PET-OMat-S (machine-learned potential) gives InNbS₄ in R3̄m (at 5 GPa) a mean atomic volume of 19.8 Å³/atom.
PET-MAD-S 1.6+D3(BJ) (machine-learned potential) predicts that In5PAs4 in I-4 (-2% uniaxial strain along [100]) has a mean atomic volume of 27.3 Å³/atom.
PBE gives B2 RuAl (+1% equibiaxial strain in (111)) a mean atomic volume of 13.7 Å³/atom. Experiment gives unstrained RuAl (Pm-3m) a volume of 13.39 Å³/atom (diffraction).
PET-OMat-S (machine-learned potential) gives Zn₂SbI in P6̄m2 (at 0.5 GPa) a mean atomic volume of 25.8 Å³/atom.